Sn3Ge4Si5 [#8], neutral V_Sn center (next to 2 Ge and 2 Si), 24-atom host supercell; TASK; density of states within about 0.4 eV of the Fermi level: 0.156 states/eV per atom
TiHf2S2Se4, sheet; r2SCAN+rVV10+SOC; ionization energy: 5.80 eV
ZrTe2 [#12], Br_Te center, 1 out of 24; HSE06+D3(BJ); density of states within about 0.4 eV of the Fermi level: 0.221 states/eV per atom
D03 Fe3Ge; TASK; density of states within about 0.4 eV of the Fermi level: 0.690 states/eV per atom; spin polarisation near the Fermi level: -54.38 %; largest spin moment on one atom: 2.671 μB; vs experiment: Fe3Ge (Pm-3m): ordered moment = 2.2 μB (for Fe, magnetization and Mossbauer spectroscopy)
Fe6GeGa [#187]; MS-PBEl; density of states within about 0.4 eV of the Fermi level: 0.596 states/eV per atom; spin polarisation near the Fermi level: -13.86 %; largest spin moment on one atom: 2.261 μB
Ti2MnSe6 [C2/m]; rVV10; magnetic moment: 0.31 μB per atom
Cr4SbSe8 [#166]; HSE06; largest spin moment on one atom: 3.193 μB
Fe4Co4Ni5 [I4/m], (100) surface, 4.5 Å film; r²SCAN; work function: 4.31 eV
NbNiGe [Pnma], (100) surface, 6.2 Å film; vdW-DF3-opt1; density of states within about 0.2 eV of the Fermi level: 1.176 states/eV per atom
Mg5AgIn4 [P4/mmm], (110) surface, 9.2 Å film; r2SCAN+SOC; surface energy: 0.68 J/m²
Rh20Cr3V [#42]; GAM; density of states within about 0.4 eV of the Fermi level: 1.271 states/eV per atom
ZnHgCdMgS4 [#82]; HSE06; calculated band gap: 2.36 eV
Ti3MgC [#221], Ag_Mg center, 1 out of 7; HSE06; density of states within about 0.4 eV of the Fermi level: 0.408 states/eV per atom
In3Se [#166]; r²SCAN; volume: 26.8 Å³ per atom
GaZn2Ag [#160], (11-20) surface plane, thickness t = 7.3 Å; r²SCAN (remark: doubtful: it includes the strain energy of another functional's geometry); surface energy: 0.76 J/m²
Fe2Cs6O5 [#8], Al_Fe center (site 1 of 2), 1 out of 4; HSE06; calculated widest gap near the Fermi level: 1.203 eV; calculated gap between filled and empty levels: 1.144 eV; net spin moment of the cell: 3 μB; largest spin moment on one atom: 3.356 μB
GaIrSc [#62], (1 0 0) surface plane, thickness t = 9.5 Å; HISS; work function: 3.21 eV
Zn3Cu2Ca [#191], neutral Zn_Cu center, pure-element reservoirs, 36-atom supercell; PET-OMat-S (machine-learned potential); formation energy: 0.00 eV
Nb4Ta5 [#69]; MS-B86bl; density of states within about 0.4 eV of the Fermi level: 1.349 states/eV per atom
Nb4V2Mo3 [P-3m1], (10-10) surface, 3.9 Å film; HSE06 (remark: doubtful: it includes the strain energy of another functional's geometry); surface energy: 2.84 J/m²
Cu3Ag2Co3 [#8], neutral V_Co center (next to 2 Ag, 4 Co and 6 Cu), 24-atom host supercell; PBEsol; density of states within about 0.4 eV of the Fermi level: 0.998 states/eV per atom; spin polarisation near the Fermi level: -66.75 %; net spin moment of the cell: 13.37 μB; largest spin moment on one atom: 1.717 μB
GaInAg2Y4 [#166], (11-20) surface plane, thickness t = 12.8 Å; PBEsol; work function: 3.63 eV
CrMo4 [#87], (1 1 0) surface plane, thickness t = 4.9 Å; PET-OMat-S (machine-learned potential); surface energy: 3.02 J/m²
PtSmSi [#109]; r²SCAN; density of states within about 0.2 eV of the Fermi level: 1.338 states/eV per atom; spin polarisation near the Fermi level: 61.69 %; largest spin moment on one atom: 5.216 μB
TiNb2Ta4C7 [#8]; r2SCAN-L; density of states within about 0.4 eV of the Fermi level: 0.352 states/eV per atom
Ag3Pt [#139]; r2SCAN+SOC; formation energy: 0.01 eV per atom
In2PdZr, (001) film, film thickness ~10 Å, plane indexed on the ordered lattice; MVS; work function: 4.11 eV
Cu3AsS4 [#121], Ga_As center, 1 out of 5; r²SCAN; lattice constant a: 5.254 Å; lattice constant c: 10.48 Å; mean distance from the doped site to its 4 nearest neighbours: 2.283 Å; change in volume per atom: -0.175 %
Al2CuAsSe2 [#22]; r²SCAN; volume: 22.0 Å³ per atom
Pd5Rh [#65], (0 1 0) surface plane, thickness t = 5.8 Å; WC; density of states within about 0.2 eV of the Fermi level: 2.241 states/eV per atom
In4NPAs2 [#111]; r²SCAN; lattice constant a: 5.770 Å; lattice constant c: 5.783 Å
HfScP2 [#166]; HSE06 (remark: doubtful: it includes the strain energy of another functional's geometry); formation energy: -1.58 eV per atom